{"formula": "ordered In0.75Ga0.25Se", "sg": "P3m1", "case": "uniaxial strain ∥ [1-100]: +2%", "xc": "PBE+D3(BJ)", "lattice constant a [Å]": 4.019, "lattice constant c [Å]": 16.51, "density [g/cm³]": 5.317, "mean distance to the nearest neighbour [Å]": 2.619, "shortest distance from Ga to its first shell of neighbours [Å]": 2.541, "longest distance from Ga to its first shell of neighbours [Å]": 2.628}
{"formula": "TiSiC2", "sg": "P3m1", "case": "(0001) in-plane biaxial strain of +3%", "xc": "HSE06", "theoretical smallest direct gap [eV]": 2.298}
{"formula": "WIrCoAl", "sg": "P4mm", "xc": "SevenNet-0 (machine-learned potential)", "remark": "doubtful: it relaxed to a cell whose proportions differ from the given one's by over 8%", "volume [Å³ per atom]": 13.6}
{"formula": "InCuO", "sg": "Aem2", "xc": "PBEsol", "density of states within about 0.4 eV of the Fermi level [states/eV per atom]": 0.191}
{"formula": "K2NiO2", "sg": "I4/mmm", "case": "(001) in-plane biaxial strain of -3.6%", "xc": "PBEsol", "strain normal to the (001) plane [%]": 1.948}
{"formula": "Cu2NF", "sg": "P-4m2", "case": "under 5 GPa", "xc": "revPBE+D3", "density of states within about 0.2 eV of the Fermi level [states/eV per atom]": 0.312, "mean Fermi velocity [10⁵ m/s]": 3.456}
{"formula": "rutile germanium(IV) oxide", "case": "under +1.5% shear between [110] and [001]", "lab value": "unstrained GeO2 (rutile, P42/mnm): band gap = 4.68 eV (10 K, optical absorption)", "xc": "HSEsol", "theoretical band gap [eV]": 3.04}
{"formula": "Ga5AlP6", "sg": "Cm", "case": "(001) in-plane biaxial strain of -1%", "xc": "PBEsol", "lattice constant a [Å]": 6.598, "lattice constant b [Å]": 11.43, "lattice constant c [Å]": 6.687, "density [g/cm³]": 3.916, "mean distance to the nearest neighbour [Å]": 2.340, "shortest distance from Ga to its first shell of neighbours [Å]": 2.339}
{"formula": "coesite (silicon(IV) oxide)", "lab value": "volume = 11.38 Å³/atom (diffraction)", "xc": "PBE", "volume [Å³ per atom]": 11.9}
{"formula": "Y2ScGaN4", "sg": "Cm", "xc": "HSEsol", "theoretical band gap [eV]": 1.75}
{"formula": "rock-salt stannous selenide", "lab value": "volume = 27.27 Å³/atom (diffraction)", "xc": "PBEsol", "volume [Å³ per atom]": 26.2}
{"formula": "PdCo5", "sg": "P-6m2", "xc": "LAK", "net magnetic moment [μB per atom]": 1.58}